Within r²SCAN+rVV10, the (001) surface of Hf₂N₃Nb (Cmcm, orthorhombic) (film 6.7 angstroms in thickness) is found to have a work function Φ of 2.37 eV. Within PBEsol, Nb₂O₁₅Sr₅Ta₂ (P3̄m1, trigonal) is found to have a K_0 of 132 GPa. A neutral B vacancy (next to 6 B) in B6P (R-3m) (28-atom cell) was studied in PBEsol, where its calculated width of the largest electronic gap close to E_F equals 0.716 eV and its calculated ε(lowest unoccupied) − ε(highest occupied) equals 0.000 eV. Measurements on undoped B6P (rhombohedral, R-3m) find a band gap of 3.4 eV (298 K, indirect). A substitutional N impurity at the O site (site 3 of 4) in ordered Mg₀.₇₅Zn₀.₂₅O (Pmm2, orthorhombic) (on 1 of 16 sublattice sites) was studied in PBEsol, where its unit-cell parameter a equals 3.492 angstrom, its cell parameter along the b axis equals 4.245 angstrom, its length of lattice vector c equals 6.039 angstrom, its average distance from the dopant site to its 5 nearest neighbors equals 2.058 angstrom and its atomic volume change ΔΩ/Ω_0 equals 0.595 %. Within PBEsol, AgTaS3 (Cmcm) is found to have a unit-cell parameter a of 3.334 angstrom, a cell parameter along the b axis of 13.94 angstrom and a length of lattice vector c of 7.703 angstrom. As measured, it has a = 3.376, b = 14.061, c = 7.749 Å (diffraction, on the paper's own axes). The (110) surface of AlRu₂Ta (P4/mmm, tetragonal) (film 8.7 angstroms in thickness) was studied in r²SCAN, where its D(E) averaged from about 0.2 eV below to about 0.2 eV above E_F equals 0.521 states/eV per atom. Within PBE, a substitutional Ir impurity at the Ru site in CrLiRu₂ (Fm3̄m, cubic) (on 1 of 16 sublattice sites) is found to have a unit-cell parameter a of 5.828 angstrom, an average distance from the dopant site to its 8 nearest neighbors of 2.535 angstrom and an atomic volume change ΔΩ/Ω_0 of 0.137 %. Within r²SCAN+rVV10, rhombohedral Bi2Se3 (R-3m) is found to have a calculated band gap E_g of 0.39 eV. In the lab, it shows a band gap of 0.2 eV (trigonal layered, optical measurement).